r2SCAN predicts that MgBaC<sub>4</sub> [Cmmm, no. 65] has a lowest q = 0 optical phonon frequency ν<sub>opt</sub> (minus sign if imaginary) of -239.1 cm-1, an average ε<sub>∞</sub> of 3.356 and a static refractive index n(0) averaged over directions of 1.832. r2SCAN gives SnHfO<sub>4</sub> [C2/c, no. 15] (+1.5% isotropic strain within the (100) plane) a total (electronic + ionic) dielectric constant of 21.6. rVV10 gives C<sub>5</sub>N<sub>4</sub> [R3c, no. 161] an E<sub>form</sub> of 0.58 eV per atom. r2SCAN gives Ir<sub>3</sub>Ni [Pm-3m, no. 221] (remark: doubtful) a magnetic moment of 0.54 μ_B/atom. PET-MAD-S 1.6+D3(BJ) (machine-learned potential) gives La<sub>4</sub>TeSe<sub>3</sub>At<sub>4</sub> [Cm, no. 8] a compression modulus of 17 GPa. PBEsol gives Cu<sub>3</sub>AsTe<sub>4</sub> [I-42m, no. 121] a near-Fermi-level density of states (DOS, window half-width ≈ 0.2 eV) of 0.382 states/eV per atom, a Voigt–Reuss–Hill shear modulus of 19.73 GPa, an E<sub>Hill</sub> of 53.39 GPa, a single-crystal elastic constant C11 of 79.89 GPa, a single-crystal elastic constant C12 of 52.66 GPa and a single-crystal elastic constant C13 of 50.97 GPa. HISS predicts that Sn<sub>2</sub>ZnPb<sub>3</sub>Te<sub>6</sub> [Amm2, no. 38] (same cell size and shape as Pb<sub>3</sub>CdSn<sub>2</sub>Te<sub>6</sub>) (remark: doubtful) has a calculated smallest valence-to-conduction band gap at the same k-point of 1.268 eV. HSE06 predicts that AlNiGe [F-43m, no. 216] (under uniaxial strain of +2.4% in the [110] direction, other dimensions fixed) has a lowest q = 0 optical phonon frequency ν<sub>opt</sub> (minus sign if imaginary) of 195.5 cm-1. PBEsol gives SnCdCu<sub>2</sub>Se<sub>3</sub>S [Cm, no. 8] an E<sub>form</sub> of -0.36 eV per atom. PBEsol gives HfZrBa<sub>2</sub>O<sub>6</sub> [P4/mmm, no. 123] an E<sub>form</sub> of -3.40 eV per atom. r2SCAN predicts that RbKSe [F-43m, no. 216] has a V/N of 40.8 Å³ per atom. MACE-MPA-0 (machine-learned potential) gives Cs<sub>3</sub>PS<sub>3</sub> [R3m, no. 160] (+0.75% [1-100] uniaxial strain) an E<sub>strain</sub> of 0.053 meV/atom and a longitudinal stress in uniaxial tension (+) or compression (−) of 0.066 GPa. HSEsol gives In<sub>5</sub>AlNi<sub>2</sub>Ir<sub>4</sub> [I4/mmm, no. 139] a lowest q = 0 optical phonon frequency ν<sub>opt</sub> (minus sign if imaginary) of 72.67 cm-1. HSE06 gives MgAg2GeTe4 [I-42m] a lowest q = 0 optical phonon frequency ν<sub>opt</sub> (minus sign if imaginary) of 35.49 cm-1. vdW-DF3-opt2 predicts that Sn<sub>2</sub>ZrS<sub>5</sub>Se [P3m1, no. 156] has an E<sub>form</sub> of -0.89 eV per atom. PBEsol gives Cu3Au-type Mn<sub>3</sub>Ge (-2% isotropic strain within the (001) plane) a magnetic moment of 1.24 μ_B/atom. Experiment gives unstrained Mn3Ge (D0_22, I4/mmm) a saturation moment per atom of 0.23 μB (298 K, composition Mn3.4Ge). PBEsol predicts that Rh [Fm-3m] has a compression modulus of 297 GPa. Experimentally, it has a bulk modulus of 264 GPa (fcc, ultrasound). LDA predicts that SiO2 [I41/amd] has a calculated bandgap energy of 6.04 eV. Experimentally, SiO2 (P3221) has an optical gap of 9.65 eV (low-loss EELS onset). r²SCAN+rVV10 gives SnPbSe<sub>2</sub> [Cm, no. 8] a V/N of 28.8 Å³ per atom. PBEsol gives Zn<sub>5</sub>MgS<sub>4</sub>Te<sub>2</sub> [P3m1, no. 156] a compression modulus of 61 GPa. r²SCAN+SOC gives WSe<sub>3</sub> [Pm-3m, no. 221] (+2.4% isotropic strain within the (001) plane) a calculated bandgap energy of 0.00 eV. LDA gives InLaO<sub>3</sub> [R-3c, no. 167] an average ε<sub>∞</sub> of 4.934, a static refractive index n(0) averaged over directions of 2.221 and an optical birefringence (extraordinary minus ordinary) of -0.127. r2SCAN predicts that B<sub>2</sub>PAs [Pmc2<sub>1</sub>, no. 26] (-1.2% isotropic strain within the (001) plane) has a lowest q = 0 optical phonon frequency ν<sub>opt</sub> (minus sign if imaginary) of 146.5 cm-1. r2SCAN gives Ga<sub>2</sub>Al<sub>2</sub>PBi<sub>3</sub> [Amm2, no. 38] (remark: doubtful: two programs disagree under PBEsol; metallic, and in good metals electrons carry most of the heat; the lattice part leaves out scattering by electrons, so may be too high) a directionally averaged lattice thermal conductivity κ<sub>L</sub> at 300 K of 8.501 W m⁻¹ K⁻¹ and a direction-averaged lattice contribution to the thermal conductivity at 300 K with every element isotopically pure of 8.547 W m⁻¹ K⁻¹.